rev-vdW-DF2 run on MoReTe₄ [P2₁/m] finished: volume = 25.6 Å³/atom
MS-B86bl run on MnPbTeO6 [P312] (remark: not the ground state) finished: magnetic moment per atom = 0.33 μB/atom
SCAN+rVV10 run on CaInCl₆ [Fm3̄m] finished: volume = 34.9 Å³/atom
DFT-r2SCAN run on CdZn2HgSe3Te [Cm], Cm order with 67% unlike pairs finished: volume = 27.3 Å³/atom
PET-OMat-S (machine-learned potential) run on NbRhAuZn [I4̄m2] (remark: without LO-TO splitting) finished: top zone-centre optical mode = 194 cm-1
DFT-HSE06 run on La₃Cu₂Ga₄ [C2/m] finished: volume = 22.5 Å³/atom
vdW-DF2 run on Ga₂Al₅As₄Sb₃ [R3m] (remark: doubtful: it includes the strain energy of another functional's geometry) finished: formation energy = -0.38 eV/atom
DFT-HSE06 run on Ti₄CdSiC₂ [P6̄m2], in the Ti₄InSiC₂ lattice finished: electronic DOS in a window of about ±0.2 eV centered on the Fermi energy = 0.300 states/eV per atom, GH = 107.1 GPa, E_VRH = 260.2 GPa, stiffness matrix element C11 = 315.4 GPa, stiffness matrix element C12 = 77.21 GPa, stiffness matrix element C13 = 71.68 GPa
DFT-PBEsol run on Fe₃S₄ [C2/m] finished: electronic DOS in a window of about ±0.2 eV centered on the Fermi energy = 0.721 states/eV per atom, spin polarization near the Fermi level = 15.81 %, largest atomic spin magnetic moment = 0.382 μ_B; vs measured: Fe3S4 (Fd-3m): ordered moment = 3 μB (for Fe, 10 K, neutron powder diffraction)
DFT-r2SCAN run on γ-MgH₂, -0.8% [010] uniaxial strain finished: orientationally averaged effective hole mass (harmonic average) = 1.147 m_e, strain energy per atom = 0.200 meV/atom, longitudinal stress in uniaxial tension (+) or compression (−) = -0.646 GPa
DFT-r2SCAN run on Cs₄AuH₃ [Fmmm] (remark: doubtful: it includes the strain energy of another functional's geometry) finished: formation energy = -0.25 eV/atom
DFT-r2SCAN run on Y₂HfO₅ [Cmcm], -1.2% (001) biaxial strain finished: CBM effective mass = 0.52 m_e